Computed values

Formula & Space group & experimental value & Theory & Remark & Net moment [μB per atom] \\
\hline
CsSmSe$_{2}$ & R$\bar{3}$m, rhombohedral & - & r²SCAN+rVV10 & 4f moments left out & 0.0 \\
Rh2PaB2C & I4/mmm & - & r2SCAN & - & 0.1 \\
NaIO3 & Pnma & - & r²SCAN+rVV10 & - & 0.0 \\
GeBr$_{2}$ & P$\bar{3}$, trigonal & - & r²SCAN+rVV10 & - & 0.0 \\
LiMg2AgIn2 & Pmma & - & r2SCAN & - & 0.0 \\
Ag$_{2}$AlIO$_{6}$ & Fm$\bar{3}$m, cubic & - & r2SCAN & - & 0.0 \\
Th$_{7}$Ni$_{3}$ & P6$_{3}$mc, hexagonal & - & r2SCAN & - & 0.0 \\
CuCdSeI & P$\bar{3}$m1, trigonal & - & r²SCAN+D4 & - & 0.0 \\
Li$_{2}$NiC & P6/mmm, hexagonal & - & r²SCAN+rVV10 & - & 0.0 \\
LiBaLuSe$_{3}$ & Cmcm, orthorhombic & - & r²SCAN+rVV10 & - & 0.0 \\
InAl3P4 & R3m & - & r²SCAN+rVV10 & - & 0.0 \\
ZrTi$_{2}$H$_{3}$ & R$\bar{3}$m, rhombohedral & - & r2SCAN & - & 0.2 \\
CaMgGeO$_{4}$ olivine & - & - & r²SCAN+rVV10 & - & 0.0 \\
Y$_{2}$ThIrBr$_{3}$ & P2$_{1}$/m, monoclinic & - & PBEsol & - & 0.0 \\
Li2CaMgCl6 & C2/c & - & r2SCAN & - & 0.0 \\
Ba$_{2}$TiGeO$_{6}$ & Fm$\bar{3}$m, cubic & - & r2SCAN & - & 0.0 \\
Rb$_{2}$NaSbF$_{6}$ & Fm$\bar{3}$m, cubic & - & r2SCAN & - & 0.0 \\
NaBiS$_{2}$ & R$\bar{3}$m, rhombohedral & - & r2SCAN & - & 0.0 \\
Mg$_{3}$TeO$_{6}$ & R3, rhombohedral & - & HSE06 & - & 0.0 \\
Li2MgSnTe4 & Pc & - & r²SCAN+rVV10 & - & 0.0 \\
CuHS & Pmn2$_{1}$, orthorhombic & - & r²SCAN+D4 & - & 0.0 \\
RaGaReN$_{4}$ & I$\bar{4}$, tetragonal & - & PBEsol & - & 0.0 \\
Zr$_{2}$NBr$_{2}$ & P$\bar{3}$m1, trigonal & - & rev-vdW-DF2 & - & 0.0 \\
ScZr & Pm-3m & - & r2SCAN & the magnetic order is undecided & 0.0 \\
AgScCr2O8·2H2O & P-1 & - & r²SCAN+rVV10 & - & 0.0 \\
K4AgGaS4 & I222 & - & r2SCAN & - & 0.0 \\
2H-CuFeO$_{2}$ & - & CuFeO2 (delafossite, rhombohedral, R-3m): saturation moment per atom 1.25 μB (powder, in a saturating field, 8 K, pulsed-field magnetization) & r²SCAN+U & - & 0.0 \\
Na$_{2}$CrSe$_{2}$ & Ibam, orthorhombic & - & r²SCAN+rVV10 & - & 0.0 \\
Ba$_{3}$GeS$_{4}$ & R3m, rhombohedral & - & r2SCAN & - & 0.0 \\
PbMg$_{3}$Se$_{4}$ & Pm$\bar{3}$m, cubic & - & r²SCAN+rVV10 & - & 0.0 \\
Li$_{2}$YCu$_{2}$Si$_{2}$ & P6$_{3}$/mmc, hexagonal & - & r2SCAN & - & 0.0 \\
SiAsCl & Pmn2$_{1}$, orthorhombic & - & rev-vdW-DF2 & - & 0.0 \\